Formula; Space group; Case; Functional; Result; experiment
hexagonal BiPO4; P3121; -; r²SCAN; "calculated widest DOS gap near the Fermi level EF 4.943 eV; calculated ε(lowest unoccupied) − ε(highest occupied) 4.943 eV"; BiPO4 (P21/c): band gap 3.87 eV (powder, diffuse reflectance)
PdSbZr; Pnma; (001)-oriented surface, 11.9 Å film; PET-OMAD-S (machine-learned potential); specific surface energy 1.50 J/m²; -
BGa2Mg3Ru3; P31m; -; r²SCAN; average DOS within approximately ±0.4 eV of the Fermi level 0.508 states/eV per atom; -
Nb2TlV3; Amm2; -; r²SCAN; "D_calc 9.135 g cm⁻³; nearest-neighbor distance averaged over all atoms 2.589 Å; lattice parameter a 3.273 Å; lattice parameter b 4.680 Å; unit-cell edge length c 12.89 Å; mean interatomic distance between vanadium and its 2 nearest neighbouring atoms 2.495 Å"; -
Al4BaPt4; -; (101) thin film, about 8 Å thick (on the ordered crystal's own axes), with Ga for the outermost Al; r²SCAN; average DOS within approximately ±0.2 eV of the Fermi level 0.401 states/eV per atom; -
AuGa3Ni4; P4/mmm; neutral Au vacancy (VAu), 32-atom cell; HSE12s; average DOS within approximately ±0.4 eV of the Fermi level 0.359 states/eV per atom; -
Ru2GaB; P21/m; Si substituting for Ga, 1 in 8; r2SCAN+SOC; average DOS within approximately ±0.4 eV of the Fermi level 0.396 states/eV per atom; -
Zr2Ti2CN3; R3m; -; PET-OMat-S (machine-learned potential); formation enthalpy -1.55 eV atom⁻¹; -